{"compound": "β-quartz SiO2", "system": "+2% uniaxial deformation along [0001]", "method": "r2SCAN meta-GGA", "mean transverse strain [%]": -0.828}
{"compound": "Al2Ga2P3As", "space_group": "Pm, No. 6", "system": "-0.8% uniaxial deformation along [100]", "method": "HSE06@PBE", "calculated band gap [eV]": 1.90}
{"compound": "EuSrAsI", "space_group": "R3m", "system": "+4.5% shear strain between [1-100] and [0001]", "method": "r2SCAN meta-GGA", "largest spin moment on one atom [μB]": 6.554}
{"compound": "TaTi2C3", "space_group": "P-3m1", "method": "DFT-LDA", "density of states within about 0.2 eV of the Fermi level [states/eV per atom]": 0.261}
{"compound": "La2S2Te", "space_group": "P-3m1, No. 164", "method": "HSEsol", "calculated smallest direct gap [eV]": 3.002}
{"compound": "Cu2GaAl2", "space_group": "P3m1", "method": "MACE-MPA-0 (machine-learned potential)", "elastic constant C44 [GPa]": 35.91}
{"compound": "cubic AlLaO3", "space_group": "Pm-3m, No. 221", "system": "+2% uniaxial deformation along [110]", "lab value": "unstrained AlLaO3 (perovskite, R-3c): band gap 5.6 eV", "method": "PBE0@PBE", "calculated band gap [eV]": 5.62}
{"compound": "D03 Fe3Al", "method": "r2SCAN meta-GGA", "remark": "doubtful", "volume [Å³ per atom]": 12.0}
{"compound": "lithium titanium molybdenum oxide (Li2TiMoO6)", "space_group": "R-3, No. 148", "method": "DFT-LDA", "energy of formation [eV per atom]": -2.72}
{"compound": "barium europium silicide (BaEuSi4)", "space_group": "P-3m1, No. 164", "method": "DFT (PBE)", "volume [Å³ per atom]": 23.1}
{"compound": "ordered Ge0.25Si0.75", "space_group": "P3m1, No. 156", "system": "+1.6% axial strain along [0001] at fixed cross-section", "method": "Tersoff (force field)", "energy relative to the unstrained cell [meV/atom]": 2.966, "uniaxial stress, positive in tension [GPa]": 2.850}
{"compound": "WZrS3Se", "space_group": "P3m1, No. 156", "system": "under 6 GPa", "method": "rev-vdW-DF2", "lattice constant a [Å]": 3.386, "lattice constant c [Å]": 11.31, "density [g/cm³]": 6.662, "mean distance to the nearest neighbour [Å]": 2.490, "shortest distance from W to its first shell of neighbours [Å]": 2.424, "longest distance from W to its first shell of neighbours [Å]": 2.566}
{"compound": "Ga4Al2P3Sb3", "space_group": "P-4m2, No. 115", "method": "DFT (PBE)", "volume [Å³ per atom]": 25.2}
{"compound": "iridium platinum silicide (IrPtSi2)", "space_group": "Pmn2_1, No. 31", "method": "SevenNet-0 (machine-learned potential)", "shear modulus (Hill average) [GPa]": 33.87, "Young's modulus (Hill average) [GPa]": 95.07, "Poisson's ratio (Hill average)": 0.403, "longitudinal speed of sound in a polycrystal [km/s]": 4.127, "transverse speed of sound in a polycrystal [km/s]": 1.661, "elastic Debye temperature [K]": 227.1}
{"compound": "HfGeSi2O8", "space_group": "C2, No. 5", "method": "r2SCAN meta-GGA", "mean electron mass [electron masses]": 0.58}
{"compound": "lead scandium tantalum oxide (Pb2ScTaO6)", "space_group": "P4/mmm, No. 123", "system": "under 2 GPa", "method": "DFT (PBE)", "calculated smallest direct gap [eV]": 2.064}
{"compound": "Cd-Bi compound Cd2Bi", "space_group": "P6/mmm, No. 191", "system": "using the In2Bi cell parameters", "method": "RPBE+SOC", "remark": "doubtful", "density of states within about 0.2 eV of the Fermi level [states/eV per atom]": 0.588}
{"compound": "diamond (C)", "system": "-1% uniaxial deformation along [001]", "method": "LCBOP (force field)", "energy relative to the unstrained cell [meV/atom]": 1.868, "uniaxial stress, positive in tension [GPa]": -10.55}
{"compound": "Co-Ni-Cu compound CoNiCu", "space_group": "I4mm, No. 107", "method": "MACE-MPA-0 (machine-learned potential)", "bulk modulus [GPa]": 172}
{"compound": "8H-SiC", "space_group": "P6_3mc, No. 186", "system": "+1.6% axial strain along [1-100] at fixed cross-section", "lab value": "unstrained SiC (α, P63mc): electron mass 0.62 m_e (weighted average over directions)", "method": "DFT (PBE)", "mean electron mass [electron masses]": 0.39}
{"compound": "AlIn", "space_group": "R-3m", "method": "PET-OMat-S (machine-learned potential)", "remark": "doubtful: it relaxed to a cell whose proportions differ from the given one's by over 8%", "volume [Å³ per atom]": 22.1}
{"compound": "ordered W0.75Mo0.25S2", "space_group": "P-6m2, No. 187", "system": "using the W3MoSe8 cell parameters", "lab value": "W0.75Mo0.25S2 (alloy, P63/mmc): band gap 2.27 eV (1 layer, 300 K, scanning tunnelling spectroscopy)", "method": "PBE0@PBE", "calculated smallest direct gap [eV]": 2.296}
{"compound": "lead sulfide (PbS)", "space_group": "P6_3/mmc, No. 194", "lab value": "PbS (Fm-3m): band gap 0.41 eV (powder, diffuse reflectance)", "method": "PBE0", "calculated band gap [eV]": 2.74}
{"compound": "PdPtSbPb", "space_group": "P3m1, No. 156", "method": "revTPSS", "density of states within about 0.2 eV of the Fermi level [states/eV per atom]": 0.477, "mean Fermi velocity [10⁵ m/s]": 7.412}
{"compound": "ordered W0.5Mo0.5O3", "space_group": "P2_1/m, No. 11", "method": "DFT (PBE)", "remark": "doubtful: it includes the strain energy of another functional's geometry", "energy of formation [eV per atom]": -2.01}
{"compound": "zirconium molybdenum nitride (ZrMoN2)", "space_group": "P-6m2, No. 187", "system": "(10-10) biaxial strain, ε = +2%", "method": "r2SCAN meta-GGA", "volume [Å³ per atom]": 11.3}
{"compound": "orthorhombic MgSiN2", "space_group": "Pna2_1, No. 33", "lab value": "band gap 5.6 eV (X-ray emission and absorption)", "method": "HSE06@PBE", "calculated band gap [eV]": 5.70}
{"compound": "calcium gold nitride (Ca2AuN)", "space_group": "Fm-3m, No. 225", "lab value": "Ca2AuN (Cmcm): volume 19.89 Å³/atom (diffraction)", "method": "DFT (PBEsol)", "volume [Å³ per atom]": 18.5}
{"compound": "zinc tin oxide (ZnSnO2)", "space_group": "P4mm, No. 99", "method": "r2SCAN meta-GGA", "mean electron mass [electron masses]": 0.52}
{"compound": "Ga3AlP2As2", "space_group": "Fmm2, No. 42", "method": "DFT (PBEsol)", "volume [Å³ per atom]": 21.8}
{"compound": "Mn-Pt-Ni compound Mn2PtNi5", "space_group": "P4/mmm, No. 123", "method": "rSCAN", "density of states within about 0.2 eV of the Fermi level [states/eV per atom]": 0.507, "spin polarisation near the Fermi level [%]": -25.85, "largest spin moment on one atom [μB]": 3.710}
{"compound": "ordered PdGe0.5Si0.5", "space_group": "Pmma, No. 51", "method": "r2SCAN meta-GGA", "density of states within about 0.2 eV of the Fermi level [states/eV per atom]": 0.234}